First-principles data

crystal; space group; case; method; remark; result; measured
ordered Mg0.5Zn0.5Si2O5; No. 38; using the MgZnGe4O10 cell parameters; HSE03; -; calculated band gap 3.97 eV; -
ordered GeZr0.5Hf0.5O3; No. 25; -; DFT-LDA; -; calculated band gap 1.39 eV; -
ordered Sn0.2Ge0.8Se0.2Te0.8; No. 8; -; PET-OMAD-S (machine-learned potential); -; formation energy -0.16 eV/atom; -
HfNbNi2; No. 123; at 3 GPa; PET-OMat-S (machine-learned potential); without LO-TO splitting; highest zone-center phonon 204 cm-1; -
Cd5S2Se2Te; Imm2; -; Stillinger-Weber (force field); -; volume 27.6 Å³/atom; -
half-Heusler TiFeSb; -; -; DFT (PBEsol); -; volume 16.9 Å³/atom; -
CuFeMnO4; No. 74; -; DFT (PBE); -; formation energy -1.25 eV/atom; -
GeBiInTe4; -; sheet, biaxial strain ε∥ = +0.5%; DFT (PBE); -; "energy relative to the unstrained cell 0.287 meV/atom; mean in-plane stress, positive in tension 0.478 N/m"; -
ordered W0.75Mo0.25O3; No. 75; -1.5% isotropic strain within the (001) plane; HSE06@PBE; -; calculated smallest direct gap 2.502 eV; -
monoclinic HfO2; P21/c; +3% uniaxial strain along [010], other dimensions held; vdW-DF-cx; -; electron effective mass 1.25 m_e; -
Al5P2As3; R3m; -0.5% biaxial strain in the (0001) plane; DFT (r2SCAN); -; volume 21.7 Å³/atom; -
ordered ZnSe0.8Te0.2; No. 119; -; PBE+D3(BJ); -; volume 24.0 Å³/atom; -
ordered Si0.125Ge0.875; No. 38; uniaxial [010] strain of +2%; GFN1-xTB (tight binding); without LO-TO splitting; highest zone-center phonon 311 cm-1; -
ordered Ge0.5Si0.5O2; No. 4; +1% isotropic strain within the (001) plane; HSE06@PBE; -; calculated band gap 6.25 eV; -
Sc2Se3 (scandium(III) selenide); No. 166; -; DFT-LDA; -; hole mass (harmonic mean over directions) 0.668 m_e; -
Cu2PbO2; No. 15; -; DFT (PBEsol); -; "lattice constant a 8.047 Å; lattice constant b 8.153 Å; lattice constant c 5.892 Å; density 8.409 g/cm³; mean distance to the nearest neighbour 1.928 Å; β of the conventional cell 131.5 °"; a = 8.223, b = 8.289, c = 6.015 Å (diffraction, on the paper's own axes)
ordered Hf0.5Zr0.5SiO4; No. 119; -; HSE06@PBE; -; calculated smallest direct gap 7.395 eV; -
NaTaN2; No. 166; +3% isotropic strain within the (0001) plane; DFT-LDA; -; "energy relative to the unstrained cell 31.27 meV/atom; mean in-plane stress, positive in tension 13.88 GPa"; -
Li4Cr3AlO8; No. 5; -; DFT (r2SCAN); -; magnetic moment 0.19 μB/atom; -
L21 AuAgZn2; -; -; DFT (PBE); -; "lattice constant a 6.362 Å; density 11.24 g/cm³; mean distance to the nearest neighbour 2.755 Å"; a = 6.294 Å (L2_1 Cu2MnAl type, slow cooled to room temperature)
CsNa7Co2O6; C2/m; -; PBE+U; -; volume 16.6 Å³/atom; -
ordered Ga1.5Al1.5Sb1.5As0.5Bi; No. 8; at 3 GPa; PET-MAD-S 1.6 (machine-learned potential); -; volume 27.4 Å³/atom; -
CoNi3Si8; No. 221; -1.5% isotropic strain within the (111) plane; GFN1-xTB (tight binding); -; "energy relative to the unstrained cell 2.362 meV/atom; mean in-plane stress, positive in tension -1.952 GPa"; -
Ba2ZrSnO6; No. 123; using the Pb2ZrSnO6 cell parameters; HSE06@PBE; -; calculated smallest direct gap 4.756 eV; unstrained BaZr0.5Sn0.5O3 (alloy, Pm-3m): band gap 4.2 eV (UV-vis diffuse reflectance at room temperature)
ordered InSb0.25P0.75; No. 215; -; DFT (r2SCAN); without LO-TO splitting; highest zone-center phonon 303 cm-1; -
HfTeSe; No. 156; -; optB88-vdW; -; calculated band gap 0.00 eV; -
WC-type tantalum mononitride; -; -; rSCAN; -; volume 10.8 Å³/atom; volume 10.78 Å³/atom (diffraction)
ordered Ge0.75Sn0.25; No. 225; -; DFT (PBEsol); -; formation energy 0.23 eV/atom; -
Cs5Cl4I; P4/mmm; -; GW (G₀W₀@PBE); -; calculated smallest direct gap 6.320 eV; -
HfZrO4; Pmn21; at 20 GPa; DFT (r2SCAN); -; volume 11.5 Å³/atom; -
SnSi4C3Ge2; No. 160; -; DFT (r2SCAN); -; density of states within about 0.2 eV of the Fermi level 0.108 states/eV per atom; -
Pt3Ni3Sn2; No. 115; using the Pt3Ni3Pb2 cell parameters; RPBE; -; calculated band gap 0.00 eV; -